Formula & Space group & System & Theory & Remark & Highest optical phonon frequency at Γ [1/cm] & experiment \\
\hline
rhombohedral In2SeS & R3m & - & SevenNet-l3i5+D3(BJ) (machine-learned potential) & without LO-TO splitting & 263 & - \\
La2O2Se & P-3m1 & -2% biaxial strain in the (0001) plane & PET-OMat-S (machine-learned potential) & without LO-TO splitting & 373 & - \\
orthorhombic Al3P2As & Imm2 & with the lattice vectors of Ga3P2As & PBEsol & without LO-TO splitting & 440 & - \\
rhombohedral Pb5C4Ge & R3m & - & PET-OMAD-S (machine-learned potential) & without LO-TO splitting & 521 & - \\
akimotoite (MgSiO3) & R-3 & +1.5% biaxial strain in the (0001) plane & rigid-ion Morse (force field) & without LO-TO splitting & 904 & unstrained MgSiO3 (R-3): highest zone-centre phonon 802 cm⁻¹ (powder, 293 K, Raman spectroscopy) \\
hexagonal TiSiC2 & P63mc & - & MACE-MPA-0 (machine-learned potential) & without LO-TO splitting & 634 & - \\
orthorhombic NaNO2 & Imm2 & ε_[001] = -0.8%, uniaxial & BLYP+D3(BJ) & without LO-TO splitting & 1266 & unstrained NaNO2 (ferroelectric, Imm2): highest zone-centre phonon 1320 cm⁻¹ (298 K, nu1 internal mode, A1; only TO frequencies listed) \\
tetragonal cadmium tin oxide CdSnO2 & P4mm & - & rVV10 & without LO-TO splitting & 457 & - \\
trigonal GaAlAsSb & P3m1 & - & PET-OMAD-S (machine-learned potential) & without LO-TO splitting & 343 & - \\
monoclinic NbSiC2 & Pm & - & PET-MAD-S 1.6 (machine-learned potential) & without LO-TO splitting & 815 & - \\
tetragonal scandium yttrium nitride Sc5YN6 & P4/mmm & - & PBEsol & without LO-TO splitting & 609 & - \\
GaAlP2 & P3m1 & - & PBE+D3(BJ) & without LO-TO splitting & 448 & - \\
tetragonal molybdenum nitride Mo4N3 & I4/mmm & - & MACE-MPA-0 (machine-learned potential) & without LO-TO splitting & 535 & - \\
orthorhombic LaRe2SiC & Cmcm & - & PET-OMat-S (machine-learned potential) & without LO-TO splitting & 780 & - \\
trigonal ZrWSSe3 & P3m1 & - & GFN1-xTB (tight binding) & without LO-TO splitting & 372 & - \\
AlB2-type ThNi2 & - & with the lattice vectors of ThCu2 & MACE-MPA-0 (machine-learned potential) & without LO-TO splitting & 121 & - \\